| crystal | space group | case | method | atomic volume [A^3/atom] | measured |
|---|---|---|---|---|---|
| Cu1 Nb2 | P21/m, no. 11 | - | PET-MAD-S 1.6 (machine-learned potential) | 15.9 | - |
| MgCd2Nd | Fm-3m | - | r2SCAN | 25.0 | - |
| LuCoIrGe2 | I-4m2 | +1.5% biaxial strain in the (001) plane | r2SCAN | 16.5 | - |
| wurtzite BeO | P63mc | +2% uniaxial strain along [1-100] | r2SCAN | 6.9 | unstrained BeO (P63mc): volume 6.90 Å³/atom (diffraction) |
| ZnInAlO4 | Imma | - | PBEsol | 11.1 | - |
| ordered Al1.5Ga0.5NAs | Cmm2, no. 35 | - | PBEsol | 15.8 | - |
| Mo9 Nb1 W2 | Immm, no. 71 | +1.5% isotropic strain within the (010) plane | HISS | 15.8 | - |
| titanium monofluoride | R-3m, no. 166 | external pressure of 3 GPa | r²SCAN+D3(BJ)-ATM | 12.5 | - |
| K1 Na1 P1 Rb1 | P63mc, no. 186 | - | r2SCAN | 32.1 | - |
| Al1 B1 N1 P1 | P3m1, no. 156 | uniaxially strained by -1% along [1-100] | PET-MAD-S 1.6 (machine-learned potential) | 11.4 | - |
| Cu1 Pd1 | R-3m, no. 166 | - | r2SCAN | 13.4 | Cu1 Pd1 (Pm-3m): volume 13.34 Å³/atom (diffraction) |
| Ru2CuAl6 | P-3m1 | - | r2SCAN | 16.3 | - |
| Rb2GeF4Br2 | I4/mmm | +2.25% biaxial strain in the (100) plane | r²SCAN+rVV10 | 24.9 | - |
| Ag1 Cu5 | P4/mmm, no. 123 | - | PET-OMAD-S (machine-learned potential) | 12.3 | - |
| ordered Mg0.5Cd0.5S | P-4m2, no. 115 | - | PET-MAD-S 1.6 (machine-learned potential) | 24.0 | - |
| Hf1 Ir9 Ti2 | P-3m1, no. 164 | - | PET-OMAD-S (machine-learned potential) | 14.4 | - |
| Ag1 Pt3 Sb4 Yb4 | P-43m, no. 215 | - | PET-OMat-S (machine-learned potential) | 23.8 | - |
| ordered V2Te0.5Se0.5 | Imma, no. 74 | - | HSE06+D3(BJ) | 15.6 | - |
| ordered In0.5Al0.25Ga0.25S | P1, no. 1 | - | LDA | 22.3 | - |
| ordered Ge0.5Si3.5C | R3m, no. 160 | external pressure of 2 GPa | SG4 | 15.7 | - |
| Tl2Pb2S3 | C2/m | +2% biaxial strain in the (001) plane | r²SCAN+rVV10 | 28.4 | - |
| NiAs-type magnesium selenide | - | -0.75% isotropic strain within the (0001) plane | PET-OMAD-S+D3(BJ) (machine-learned potential) | 19.3 | - |
| beta-copper(I) tetraiodomercurate(II) | - | - | rMS-RPBEl | 35.6 | volume 32.45 Å³/atom (diffraction) |
| K2Ga2S2TeSe | Pm | - | r2SCAN | 32.3 | - |